* wurtzite indium monoarsenide: DFT-PBE (remark: without LO-TO splitting) top optical phonon 201 cm-1; vs experiment: InAs (P63mc): highest zone-centre phonon 217.2 cm⁻¹ (nanostructure, 78 K, Raman scattering)
* PdAu2Ag2Sb in #115: PET-MAD-S 1.6 (machine-learned potential) (remark: without LO-TO splitting) top optical phonon 161 cm-1
* AgIn in P-6m2, +1.5% uniaxial strain along [11-20]: DFT (r2SCAN) (remark: without LO-TO splitting) top optical phonon 148 cm-1
* Hg2PCl in #156: DFT-PBEsol (remark: without LO-TO splitting) top optical phonon 293 cm-1
* YS (yttrium monosulphide) in #225, cell parameters taken from YSe: DFT (LDA) (remark: without LO-TO splitting) top optical phonon 238 cm-1
* HfSiC2 in #186: DFT (r2SCAN) (remark: without LO-TO splitting) top optical phonon 857 cm-1
* Cd2SeTe in #160, -1.5% (0001) biaxial strain: Stillinger-Weber (force field) (remark: without LO-TO splitting) top optical phonon 246 cm-1
* AlGaN2 in #123, +0.5% [110] uniaxial strain: DFT (r2SCAN) (remark: without LO-TO splitting) top optical phonon 676 cm-1
* ThSbTe in #129: DFT (r2SCAN) (remark: without LO-TO splitting) top optical phonon 148 cm-1
* orthorhombic tridymite (silicon(IV) oxide) in #20, +2% (001) biaxial strain: DFT-PBE (remark: without LO-TO splitting) top optical phonon 1214 cm-1; vs experiment: unstrained SiO2 (P42/mnm): highest zone-centre phonon 966.2 cm⁻¹ (Raman)
* CsRbAgInCl6 in #216: PET-MAD-S 1.6 (machine-learned potential) (remark: without LO-TO splitting) top optical phonon 292 cm-1
* Ru2IrNi in #156: PET-OMat-S (machine-learned potential) (remark: without LO-TO splitting) top optical phonon 267 cm-1
* rock-salt strontium monotelluride in #225, +1.6% equibiaxial strain in (001), other strain components zero: DFT (r2SCAN) (remark: without LO-TO splitting) top optical phonon 119 cm-1
* cubic trilithium bismuthide, +2.4% (001) biaxial strain: PBE+D3(BJ) (remark: without LO-TO splitting) top optical phonon 344 cm-1
* AsGa2AlN4 in #6: PET-MAD-S 1.6 (machine-learned potential) (remark: without LO-TO splitting) top optical phonon 877 cm-1
* Co2PdNi4 in R-3m: EAM (force field) (remark: without LO-TO splitting) top optical phonon 308 cm-1
* GaN (gallium mononitride), +2.4% [1-100] uniaxial strain: Stillinger-Weber (force field) (remark: without LO-TO splitting) top optical phonon 859 cm-1; vs experiment: unstrained GaN (P63mc): highest zone-centre phonon 692 cm⁻¹ (300 K, inelastic x-ray scattering)
* PbGe2Si5 in #160: GFN1-xTB (tight binding) (remark: without LO-TO splitting) top optical phonon 443 cm-1
* GeSi3 in #115, -1.5% (100) biaxial strain: Tersoff (force field) (remark: without LO-TO splitting) top optical phonon 539 cm-1; vs experiment: Si0.75Ge0.25 (diamond-type random alloy, Fd-3m): highest zone-centre phonon 502 cm⁻¹ (film, 300 K, Raman scattering)
* MoWTe4, 2D sheet, ε_biax = +1.5% in plane: Stillinger-Weber (force field) (remark: without LO-TO splitting) top optical phonon 316 cm-1
* zinc-blende iron mononitride: DFT-PBE (remark: without LO-TO splitting) top optical phonon 624 cm-1
* Mo6RuNi in #200: PET-OMat-S (machine-learned potential) (remark: without LO-TO splitting) top optical phonon 274 cm-1
* InGaS2 in P-3m1: PBE+D3(BJ) (remark: without LO-TO splitting) top optical phonon 323 cm-1
* TiPtSi in #62: DFT-PBE (remark: without LO-TO splitting) top optical phonon 433 cm-1
* BiAsSTe2 in #160: r2SCAN+rVV10 (remark: without LO-TO splitting) top optical phonon 215 cm-1
* Sb2STe2, 2D sheet, ε_biax = +2.25% in plane: DFT-PBEsol (remark: without LO-TO splitting) top optical phonon 213 cm-1
* Zn3BN3 in #123: SevenNet-0 (machine-learned potential) (remark: without LO-TO splitting) top optical phonon 1788 cm-1
* NaBiSn2O6 in P4/mmm: DFT-PBEsol (remark: without LO-TO splitting) top optical phonon 758 cm-1
* HfTi2O6 in C222: SevenNet-l3i5 (machine-learned potential) (remark: without LO-TO splitting) top optical phonon 960 cm-1
* V2TaMoO8 in Cmmm: SevenNet-0 (machine-learned potential) (remark: without LO-TO splitting) top optical phonon 673 cm-1
* RhNiAl2 in #123, under 6 GPa: MACE-MPA-0 (machine-learned potential) (remark: without LO-TO splitting) top optical phonon 395 cm-1
* InGaO3 in #161, +1.6% (0001) biaxial strain: revPBE (remark: without LO-TO splitting) top optical phonon 568 cm-1